Simulation summary

We ran MACE-MPA-0+D3(BJ) (machine-learned potential) on ordered WS$_{1.25}$Se$_{0.75}$ (Cm, No. 8) (Cm order with 25% unlike pairs) and found that its mean atomic volume is 19 Å³ per atom.
When zincblende Si$_{0.5}$Ge$_{0.5}$ (+2.25% shear strain between [110] and [001]) is calculated with PET-OMat-S (machine-learned potential), the strain energy per atom is 2.296 meV per atom and the shearing stress is 1.488 GPa.
When BaAl$_{2}$HfO$_{6}$ (R32, No. 155) is calculated with DFT-PBE, the enthalpy of formation is -2.9 eV/atom.
We ran PBE+D4 on ordered InAs$_{0.5}$Sb$_{0.5}$ (P3m1, No. 156) and found that its enthalpy of formation is -0.1 eV/atom.
When Al$_{6}$PAs$_{3}$Sb$_{2}$ (Pmm2, No. 25) (+2.4% uniaxial strain along [010]) is calculated with r2SCAN+rVV10, the calculated minimum direct band gap is 0.911 eV.
When a nanosheet of SnCl$_{2}$ is calculated with HSE03, the electron affinity is 4.1 eV.
When AgHgAsO3 (Cc) is calculated with r2SCAN+D3(BJ) (remark: doubtful), the direction-averaged hole mass m$_{h}$ (harmonic mean) is 2.704 mₑ.
When TiWIr$_{3}$Ni$_{3}$ (Pmm2, No. 25) is calculated with DFT-PBEsol, the density of states N(E) averaged over approximately E$_{F}$ ± 0.2 eV is 0.580 states/eV per atom.
We ran DFT-PBEsol on FeCoPdNi (Pmmm) (on the lattice of FePtPdNi) and found that its density of states N(E) averaged over approximately E$_{F}$ ± 0.2 eV is 0.848 states/eV per atom, its mean Fermi speed is 2.939 10⁵ m/s, its spin polarisation near the Fermi level is -66.69 % and its largest single-site spin moment (m$_{max}$) is 2.992 Bohr magnetons.
When Cd4TeSe3 (P-43m) is calculated with PET-OMat-S (machine-learned potential), the enthalpy of formation is -0.6 eV/atom.
When CdZnO2 (P-4m2) is calculated with optB88-vdW, the mean atomic volume is 14 Å³ per atom.
When Nb$_{3}$TiO$_{8}$ (Cmmm, No. 65) (-3% uniaxial strain along [010]) is calculated with MACE-MPA-0 (machine-learned potential), the mean atomic volume is 12 Å³ per atom.
When TaC (P3m1) is calculated with r2SCAN+rVV10 (remark: doubtful: it includes the strain energy of another functional's geometry), the enthalpy of formation is 0.5 eV/atom. Measurements on TaC (Fm-3m) find a formation enthalpy of -35 kcal/mol (298 K).
We ran DFT-PBE on GeCSi$_{6}$ (R3, No. 146) (-3% biaxial strain in the (0001) plane) and found that its mean atomic volume is 16 Å³ per atom.
When Hf3S4Se2 (P-3m1) (+2% biaxial strain in the (0001) plane) is calculated with PBE+D3(BJ), the a-axis length is 3.710 Å, the c lattice constant is 17.45 Å, the ρ is 6.559 g/cm3, the mean distance to the closest neighbouring atom is 2.595 Å, the minimum distance from Se to its nearest neighbors is 2.665 Å and the first-shell Se bond distance (max.) is 2.665 Å.
When tsumoite (BiTe) (+0.8% biaxial strain in the (0001) plane) is calculated with PBE+D3(BJ), the strain energy per atom is 0.930 meV per atom and the average in-plane stress (σ$_{xx}$ + σ$_{yy}$)/2 (tensile > 0) is 0.522 GPa.
We ran DFT-PBE on Ca$_{3}$Co$_{3}$Sb$_{4}$ (I$\bar{4}$2d, No. 122) and found that its largest single-site spin moment (m$_{max}$) is 0.940 Bohr magnetons.
When orthorhombic PtGe is calculated with DFT-PBE, the density of states N(E) averaged over approximately E$_{F}$ ± 0.2 eV is 0.267 states/eV per atom.
We ran HSE06@PBE on BiSbSe$_{2}$Te (R3m, No. 160) (+1% uniaxial strain along [1-100]) (remark: doubtful: the step to a band edge, which was taken from another method's bands, may not hold here) and found that its calculated bandgap energy is 0.0 eV. Experimentally, unstrained BiSbSe2Te (tetradymite solid solution, R-3m) has a band gap of 0.3 eV (77 K, scanning tunneling spectroscopy).
We ran HSEsol on KMgNiO6I (P312) (+1.2% biaxial strain in the (0001) plane) and found that its largest single-site spin moment (m$_{max}$) is 1.698 Bohr magnetons.
When SnGeSb4Se8 (Cm) (-1.5% biaxial strain in the (010) plane) is calculated with optB88-vdW (remark: doubtful: the gap is so narrow that the bands may be crossed or inverted), the calculated minimum direct band gap is 0.049 eV.
When Sn2TiTaO6 (Pmm2) is calculated with DFT-PBEsol, the density of states N(E) averaged over approximately E$_{F}$ ± 0.2 eV is 0.347 states/eV per atom.
When Cd$_{3}$In$_{2}$GeO$_{8}$ (Cm, No. 8) is calculated with DFT (LDA), the mean atomic volume is 13 Å³ per atom.
When Sn4S2Se3Te3 (P3m1) (on the lattice of Pt4S2Se3Te3) is calculated with vdW-DF-cx, the density of states N(E) averaged over approximately E$_{F}$ ± 0.4 eV is 0.349 states/eV per atom.